{"formula": "wurtzite GaSb", "sg": "P63mc", "xc": "PBE+D3", "volume [Å3/atom]": 29.9}
{"formula": "tetragonal PbIn4Mn3Sr2", "sg": "P-4m2", "xc": "DFT (PBE)", "formation energy from the elements [eV/atom]": 0.04}
{"formula": "Ge2BiSb3Se8", "sg": "C222", "xc": "DFT (PBEsol)", "volume [Å3/atom]": 25.8}
{"formula": "Zr5CuPb3", "sg": "P63/mcm", "case": "at 1 GPa", "xc": "DFT (PBE)", "cell length a [Å]": 8.758, "unit-cell edge length c [Å]": 5.935, "mass density [g/cm³]": 9.616, "mean nearest-neighbour distance [Å]": 2.858, "shortest Cu–neighbor distance in the first coordination shell [Å]": 2.707, "maximum distance from Cu to its first-shell neighbors [Å]": 2.967}
{"formula": "2H-WSe2", "case": "+3% biaxial strain in the (0001) plane, other dimensions held", "xc": "PBE+D3(BJ)", "remark": "doubtful", "average ε∞": 13.19}
{"formula": "trigonal GaIn2ScN4", "sg": "P3m1", "case": "at 7.5 GPa", "xc": "DFT (PBE)", "frequency of the lowest Γ-point optical mode (negative values denote imaginary frequencies) [cm⁻¹]": 62.26}
{"formula": "orthorhombic ZrHfO4", "sg": "Pmmn", "xc": "DFT (PBE)", "remark": "doubtful: it includes the strain energy of another functional's geometry", "formation energy from the elements [eV/atom]": -3.47}
{"formula": "orthorhombic MoW2Se9", "sg": "Cmmm", "xc": "DFT (PBEsol)", "volume [Å3/atom]": 31.8}
{"formula": "monoclinic ZrGeSiO6", "sg": "P2", "xc": "DFT (PBE)", "formation energy from the elements [eV/atom]": -2.54}
{"formula": "monoclinic Nb3AsP2", "sg": "C2", "xc": "PET-OMAD-S (machine-learned potential)", "volume [Å3/atom]": 16.1}
{"formula": "tetragonal CuCoTi2", "sg": "P4mm", "xc": "EAM (force field)", "volume [Å3/atom]": 14.5}
{"formula": "orthorhombic SnNiCu2", "sg": "Cmcm", "case": "+1% biaxial strain in the (001) plane", "xc": "DFT-LDA", "volume [Å3/atom]": 13.0, "experimental value": "unstrained SnNiCu2 (Fm-3m): volume = 13.26 Å³/atom (diffraction)"}
{"formula": "Ca2Pb3Sn3", "sg": "P-4m2", "case": "+1.5% biaxial strain in the (001) plane", "xc": "PBE+D3(BJ)", "remark": "doubtful", "DOS within ~0.2 eV of EF [states/eV per atom]": 0.442}
{"formula": "orthorhombic InSc2N3", "sg": "Immm", "case": "-2.4% uniaxial strain along [100]", "xc": "DFT (PBE)", "volume [Å3/atom]": 11.8}
{"formula": "monoclinic Sn2Cu5Ag4Sb", "sg": "Cm", "case": "-4.5% biaxial strain in the (001) plane", "xc": "DFT (PBEsol)", "cell length a [Å]": 13.83, "unit-cell parameter b [Å]": 3.918, "unit-cell edge length c [Å]": 7.968, "mass density [g/cm³]": 9.799, "mean nearest-neighbour distance [Å]": 2.671, "shortest Sb–neighbor distance in the first coordination shell [Å]": 2.634}
{"formula": "rock-salt TiN", "sg": "Fm-3m", "case": "+1% uniaxial strain along [111]", "xc": "GFN1-xTB (tight binding)", "elastic strain energy [meV per atom]": 0.952, "uniaxial normal stress (compression negative) [GPa]": 2.629}
{"formula": "AlTaO4", "sg": "Cmmm", "case": "+2% biaxial strain in the (100) plane, other dimensions held", "xc": "DFT-LDA", "elastic strain energy [meV per atom]": 14.75, "mean in-plane stress σ∥ (positive = tensile) [GPa]": 11.88}
{"formula": "monoclinic AlAg", "sg": "Pm", "case": "-1.5% biaxial strain in the (001) plane", "xc": "r2SCAN meta-GGA", "DOS within ~0.2 eV of EF [states/eV per atom]": 0.261, "elastic strain energy [meV per atom]": 4.027, "mean in-plane stress σ∥ (positive = tensile) [GPa]": -2.611}
{"formula": "orthorhombic Sn8AuPd", "sg": "C222", "xc": "PW91", "DOS within ~0.2 eV of EF [states/eV per atom]": 0.428}
{"formula": "Bi2Se2Te", "case": "2D slab, -0.8% biaxial strain in its plane", "xc": "HSE06@PBE", "VBM depth below vacuum [eV]": 6.09}
{"formula": "monoclinic Ga4Ag4SSe7", "sg": "Pm", "case": "on the lattice of In4Ga4SSe7", "xc": "rev-vdW-DF2", "mean nearest-neighbour distance [Å]": 2.438, "mean distance between the silver site and the 4 closest atoms [Å]": 2.661}
{"formula": "Ir4CdAlB4", "sg": "C2/m", "xc": "PET-MAD-S 1.6 (machine-learned potential)", "frequency of the lowest Γ-point optical mode (negative values denote imaginary frequencies) [cm⁻¹]": 88.23}
{"formula": "cubic Pb4TeSe3", "sg": "Pm-3m", "case": "-1.2% uniaxial strain along [111]", "xc": "DFT (PBEsol)", "cell length a [Å]": 6.178, "mass density [g/cm³]": 8.405, "mean nearest-neighbour distance [Å]": 3.089, "shortest Pb–neighbor distance in the first coordination shell [Å]": 3.089, "maximum distance from Pb to its first-shell neighbors [Å]": 3.089, "mean lateral strain ε_lat [%]": 0.504}
{"formula": "LaScAl2O6", "sg": "R3", "xc": "MACE-MPA-0+D3(BJ) (machine-learned potential)", "volume [Å3/atom]": 10.5}
{"formula": "hexagonal Ag5Ba", "sg": "P6/mmm", "case": "-1.6% biaxial strain in the (0001) plane", "xc": "DFT (PBEsol)", "remark": "doubtful", "DOS within ~0.2 eV of EF [states/eV per atom]": 0.448}
{"formula": "monoclinic GePb3C3Sn", "sg": "Pm", "case": "-2% biaxial strain in the (100) plane", "xc": "MACE-MPA-0 (machine-learned potential)", "elastic strain energy [meV per atom]": 7.797, "mean in-plane stress σ∥ (positive = tensile) [GPa]": -3.004}
{"formula": "monoclinic Ta2LuLaO8", "sg": "C2", "xc": "r2SCAN meta-GGA", "remark": "doubtful: it includes the strain energy of another functional's geometry", "formation energy from the elements [eV/atom]": -3.56}
{"formula": "monoclinic Al3Cu2Ru5", "sg": "P2/m", "case": "at 5 GPa", "xc": "PET-OMat-S (machine-learned potential)", "volume [Å3/atom]": 13.0}
{"formula": "hexagonal GaTiP", "sg": "P-62m", "xc": "MACE-MPA-0 (machine-learned potential)", "volume [Å3/atom]": 15.2}
{"formula": "tetragonal perovskite RuSrO3", "sg": "I4/mcm", "case": "+1.2% uniaxial strain along [100]", "xc": "MACE-MPA-0 (machine-learned potential)", "volume [Å3/atom]": 12.6, "experimental value": "unstrained RuSrO3 (Pnma): volume = 12.08 Å³/atom (diffraction)"}
{"formula": "BSbO4", "sg": "P3121", "xc": "PBE+D3(BJ)", "calculated direct band gap [eV]": 2.619}
{"formula": "NiO2", "case": "2D slab", "xc": "PET-MAD-S 1.6 (machine-learned potential)", "frequency of the lowest Γ-point optical mode (negative values denote imaginary frequencies) [cm⁻¹]": 522.4}